First-principles data

## LiScTeSe [P3m1]
r2SCAN+rVV10 results
enthalpy of formation: -1.6 eV/atom

## SrCuPF [P4/nmm]
PBEsol results
enthalpy of formation: -1.8 eV/atom

## Cs2CaCl4 [I4/mmm]
r2SCAN, of the electrons alone results
n_max − n_min: 0.001
optical refractive index: 1.583

## Li3Rh [Fm-3m]
r2SCAN results
density: 3.84 g/cm^3
E_hull (compound itself excluded from the hull): 94 meV atom⁻¹
total DOS at the Fermi energy: 0.22 per eV per atom

## LiLaSn2 [Cmcm]
r2SCAN results
density: 6.27 g/cm^3
total DOS at the Fermi energy: 0.25 per eV per atom

## AlTaO4 [P3121]
r2SCAN+rVV10 results
enthalpy of formation: -3.1 eV/atom

## Nb2CSb [P63/mmc]
LDA results
enthalpy of formation: -0.5 eV/atom

## 2H-BaNiO3
r2SCAN+U results
density: 6.13 g/cm^3
E_hull (compound itself excluded from the hull): -70 meV atom⁻¹

## ordered Ga0.2Al0.8N [P3m1]
HSE06 results
theoretical band gap: 4.5 eV

## Li2MgSnS4 [I-4]
HSE06 results
theoretical minimum vertical gap between the valence and conduction bands: 3.62 eV

## Cs3K2ThP3 [P-1]
r2SCAN+rVV10 results
density: 3.87 g/cm^3
E_hull (compound itself excluded from the hull): -10 meV atom⁻¹
atomisation energy per atom: 3.06 eV/atom

## CuGaS2 [Cm]
HSE06 results
atomic volume: 19 Å³ per atom
measured: CuGaS2 (I-42d): volume 18.75 Å³/atom (diffraction)

## K4CdP2 [R-3m], temperature: 300
Boltzmann equation in PET-MAD, on a structure that the potential relaxed and DFT didn't results
wave-like tunneling fraction of κL at 300 K from the Boltzmann transport equation with a machine learning potential: 12 %
four-phonon scattering rate normalized to the total rate for heat-carrying phonons at 300 K (BTE with MLP force constants): 12 %
phonon mean-free-path at a normalised accumulated thermal conductivity of 0.5 at 300 K (Peierls–Boltzmann equation, ML interatomic potential): 15.9 nm

## GaAlSb2 [P3m1], start: r²SCAN
GW (G0W0 from r2SCAN) results
theoretical band gap: 1.0 eV

## Rb2Po2O5 [Pba2]
r2SCAN results
E_hull (compound itself excluded from the hull): -18 meV atom⁻¹

## NaGaSe2 [I-42d]
r2SCAN results
bulk modulus: 32 GPa

## NaCuO2 [Cmcm]
r2SCAN results
magnetic moment: 0.0 μB per atom

## BaNb4O6 [P4/mmm]
r2SCAN, from the optical spectrum results
intraband plasma energy ħω_p: 3.29 eV

## La2MnRhO6 [C2/m]
r2SCAN results
maximum on-site magnetic moment: 3.18 Bohr magnetons
saturation magnetisation μ_0M_s: 0.00 T
ferromagnetic stabilization energy relative to the lowest competing magnetic order: -4 meV per magnetic atom
measured: LaRh0.5Mn0.5O3 (perovskite, partially B-site disordered, Pnma): saturation moment per atom 0.34 μB (film, 10 K, SQUID magnetometry)

## Ca4SmO(BO3)3 [Cm]
r2SCAN results
atomic volume: 13 Å³ per atom
measured: volume 12.76 Å³/atom (diffraction)

## CuMg2IBr4 [P21/m]
r2SCAN+rVV10 results
remark: or more
maximum eigenvalue of the hole effective-mass tensor: 50 m_0

## LiMgPd2Sb2 [I-42d]
r2SCAN results
enthalpy of formation: -0.6 eV/atom

## K2HfS2F2 [C2/c]
r2SCAN+rVV10 results
enthalpy of formation: -2.6 eV/atom

## CsGaTe2 [C2/c]
r2SCAN+rVV10 results
mean refractive index change per unit pressure: 113.40 10⁻³ per GPa
max. stress optical coefficient (SOC): 80.3 per TPa
maximum acousto-optical figure of merit n⁶p²/(ρv³) for longitudinal sound waves: 552.6 10⁻¹⁵ s³/kg
maximum n⁷p²/(ρv) for Brillouin scattering: 3005.5 10⁻⁹ m² s/kg